{"formula": "K3ZnH5", "sg": "I4/mcm", "xc": "DFT-PBE", "V/N [Å^3/atom]": 17.9, "measured": "volume 17.83 Å³/atom (diffraction)"}
{"formula": "Re2OsRh2Al4", "sg": "I4/mmm", "xc": "DFT (r2SCAN)", "magnetic moment [μB per atom]": 0.00}
{"formula": "AgBrOPb", "sg": "P4/nmm, tetragonal", "xc": "r²SCAN+rVV10", "V/N [Å^3/atom]": 26.4}
{"formula": "Al2CuSc", "sg": "Cmcm, orthorhombic", "xc": "DFT (r2SCAN)", "magnetic moment [μB per atom]": 0.00}